When CoCu [I4₁/amd] is calculated with PBE, the computed band gap is 0.0 eV.

When ordered GaP₀.₃₇₅As₀.₆₂₅ [P2] (under uniaxial strain of -0.75% in the [100] direction) is calculated with CHGNet 0.3.0 (machine-learned potential), the volume is 22 Å³/atom.

We ran PBE on ordered Hf₀.₂₅Zr₀.₅Ti₀.₂₅O₂ [Cmmm] (-3% equibiaxial strain in (001), other strain components zero) and found that its lowest optical phonon at the zone centre (negative if imaginary) is 23.03 cm⁻¹, its mean electronic relative permittivity is 5.590 and its long-wavelength refractive index (mean over directions) is 2.364.

When unstrained BP (F-43m) is measured, the static permittivity is 11. We ran PBE on zinc-blende BP [F-43m] (+2.25% biaxial strain in the (001) plane, other dimensions held) and found that its static permittivity is 9.

When In₃P₂As [I4̄m2] is calculated with GFN1-xTB (tight binding), the volume is 27 Å³/atom.

We ran MACE-MPA-0 (machine-learned potential) on MnCo₃ [P4/mmm] ((001)-plane biaxial strain: -2%) and found that its volume is 11 Å³/atom.

We ran LDA on AgCuPdSn [F4̄3m] (lattice fixed to that of AgCuNiSn) and found that its density of states within about 0.2 eV of the Fermi level is 0.285 states/eV per atom and its mean Fermi velocity is 11.40 10⁵ m/s.

When NaHgAsS3 [Cc] is calculated with PBE, the density is 4.394 g/cm³, the mean distance to the nearest neighbour is 2.409 Å, the lattice constant a is 6.939 Å, the lattice constant b is 11.78 Å, the lattice constant c is 7.932 Å and the mean distance from the Na site to its 4 nearest neighbours is 2.877 Å.

We ran rev-vdW-DF2 on CuTlAsCl [P3m1] (under 2 GPa pressure) and found that its lattice constant a is 4.010 Å, its lattice constant c is 7.244 Å, its density is 6.228 g/cm³, its mean distance to the nearest neighbour is 2.503 Å and its mean distance from the Cu site to its 3 nearest neighbours is 2.319 Å.

When HfTiN [Cmmm] ([001] axis strained by +3.6%, remaining dimensions unchanged) is calculated with PBE, the density of states within about 0.2 eV of the Fermi level is 0.500 states/eV per atom, the energy relative to the unstrained cell is 21.53 meV/atom and the uniaxial stress, positive in tension is 12.69 GPa.

We ran rSCAN on ZrNbIr₂ [Amm2] and found that its density of states within about 0.2 eV of the Fermi level is 0.583 states/eV per atom and its mean Fermi velocity is 4.125 10⁵ m/s.

When TaNb₂TiCo₈ [P3m1] (under uniaxial strain of +1.5% in the [0001] direction) is calculated with PET-OMat-S (machine-learned potential), the energy relative to the unstrained cell is 2.404 meV/atom and the uniaxial stress, positive in tension is 3.979 GPa.